Crystal & Space group & Case & Method & Remark & Result & measured \\
\hline
LiCuBeSnS4 & I-4 & - & r2SCAN & - & cell volume per atom 19 Å3/atom & - \\
Li5ScS4 & Pmmn & - & r2SCAN & - & modulus of elasticity in shear 19 GPa; elastic modulus 49 GPa & - \\
BaRuIrB2 & C2/c & - & r2SCAN & - & cell volume per atom 16 Å3/atom & - \\
Na2B7C2N4H3 & Pm & - & HSE06 & - & net spin moment 0.0 μB/atom & - \\
ZnGa2SnAs4 & I-42m & - & r²SCAN+rVV10 & - & net spin moment 0.0 μB/atom & - \\
Co2O3 & R-3c & - & HSE06 & with a line 82% as strong at 644 cm⁻¹ & frequency of the most intense Raman mode above 50 cm⁻¹ calculated with HSE06 478 1/cm & - \\
La3GeN & Pm-3m & - & r2SCAN & - & cell volume per atom 25 Å3/atom & - \\
thallium perrhenate (TlReO4) & I4_1/a & - & r2SCAN & - & heat of formation -1.7 eV atom⁻¹ & - \\
Ru4Ir6Sb11Te9 & P1 & - & r²SCAN+rVV10 & - & calculated electronic band gap 0.0 eV & - \\
gallium nitride (GaN) & P6cc & - & HSE06 & - & cell volume per atom 14 Å3/atom & GaN (P63mc): volume 11.52 Å³/atom (diffraction) \\
Nb3Bi & P4/nmm & - & r2SCAN & - & cell volume per atom 22 Å3/atom & - \\
Y2Os3Si5 & Pnnm & - & r2SCAN & - & bulk modulus B0 177 GPa & - \\
Al3SbTe3 & P2_1 & - & HSE06 & - & calculated smallest direct gap 1.85 eV; calculated energy gap including spin-orbit interaction 1.64 eV & - \\
Zr2Ir3AlGe & R3m & (0001) facet & PBEsol & - & surface energy γ 1.6 J m-2 & - \\
Tl2Rh2O7 & Fd-3m & - & SCAN & - & highest magnetic moment on any atom 0.47 μB; μ0M 0.18 T; magnitude of the spin polarisation P at the Fermi energy 100 %; magnetic energy difference ΔE = E_other − EFM (lowest-energy other order) 36 meV per magnetic atom & - \\
Zr3SiB5 & P-3m1 & - & r2SCAN & - & cell volume per atom 12 Å3/atom & - \\
ordered AuIn0.5Al1.5 & R-3m & (0001) facet & r2SCAN & - & work function φ 4.0 eV & - \\
Ag3TaTe4 & I-42m & - & HSE06 & - & calculated smallest direct gap 1.39 eV & - \\
Ba2In2O5 & Pbam & - & r2SCAN & - & calculated electronic band gap 1.5 eV & Ba2In2O5 (Ima2): optical gap 2.94 eV (at an unstated temperature, by diffuse reflectance spectroscopy, on a polycrystal) \\
ThPtGe & F-43m & - & HSE06 & - & calculated electronic band gap 0.9 eV & - \\
Sr3Ge2As4 & C2/c & - & r2SCAN & - & net spin moment 0.0 μB/atom & - \\
Be4Si3BC3N & P3m1 & - & r2SCAN & - & volumetric mass density 2.89 g/cc; decomposition energy ΔEd (compound minus competing phases) 64 meV/atom; atomization energy per atom 5.62 eV atom⁻¹ & - \\
Li4Mg24Zn8Hf3O40 & P1 & v_O center & the study of a defect in DD-RSH-CAM (with r²SCAN's lattice and size correction) & - & deepest defect level from the nearest band edge (DD-RSH-CAM) 2.74 eV; anion-vacancy donor transition level below EC calculated with DD-RSH-CAM 2.56 eV & - \\
SnP4O11 & C2/m & - & r²SCAN+rVV10 & - & calculated electronic band gap 4.7 eV & - \\